Calculated properties

## AgSbSn (R-3m)
DFT-PBEsol results
ρ: 7.614 g/cm^3
average distance from each atom to its closest neighbor: 2.896 Å
length of lattice vector a: 4.750 Å
cell length c: 23.33 Å
average of the 8 shortest interatomic distances from the Ag site: 2.912 Å

## CoPS3 (#12)
r2SCAN+rVV10 results
ρ: 3.547 g/cm^3
average distance from each atom to its closest neighbor: 2.116 Å
length of lattice vector a: 5.733 Å
unit-cell parameter b: 9.920 Å
cell length c: 6.414 Å
conventional unit-cell parameter β: 107.2 °
experiment: a = 5.897, b = 10.216, c = 6.664 Å (monoclinic layered, single crystal, 250 K, single-crystal neutron diffraction, on the paper's own axes)

## CuZr4 (#12)
DFT-r2SCAN results
ρ: 6.808 g/cm^3
average distance from each atom to its closest neighbor: 2.826 Å
length of lattice vector a: 11.15 Å
unit-cell parameter b: 3.226 Å
cell length c: 7.778 Å
conventional unit-cell parameter β: 131.7 °

## SnMn8 (#139)
DFT-r2SCAN results
ρ: 8.913 g/cm^3
average distance from each atom to its closest neighbor: 2.318 Å
length of lattice vector a: 7.618 Å
cell length c: 3.584 Å
average of the 12 shortest interatomic distances from the Mn site: 2.526 Å

## Al5BNP3As2 (#6)
DFT-r2SCAN results
ρ: 3.147 g/cm^3
average distance from each atom to its closest neighbor: 2.125 Å
length of lattice vector a: 6.447 Å
unit-cell parameter b: 3.674 Å
cell length c: 8.965 Å
conventional unit-cell parameter β: 90.14 °

## Sn2Zr2Se7Te (Pm)
r2SCAN+D3(BJ) results
ρ: 5.611 g/cm^3
average distance from each atom to its closest neighbor: 2.705 Å
length of lattice vector a: 6.801 Å
unit-cell parameter b: 3.789 Å
cell length c: 12.64 Å
conventional unit-cell parameter β: 91.23 °

## Rh6Cu3AlIn2 (C2/m)
DFT-PBEsol results
ρ: 10.59 g/cm^3
average distance from each atom to its closest neighbor: 2.568 Å
length of lattice vector a: 8.657 Å
unit-cell parameter b: 5.977 Å
cell length c: 6.735 Å
conventional unit-cell parameter β: 106.7 °

## NiZn13 (C2/m)
DFT-PBEsol results
ρ: 7.874 g/cm^3
average distance from each atom to its closest neighbor: 2.511 Å
length of lattice vector a: 10.60 Å
unit-cell parameter b: 7.388 Å
cell length c: 4.984 Å
conventional unit-cell parameter β: 100.9 °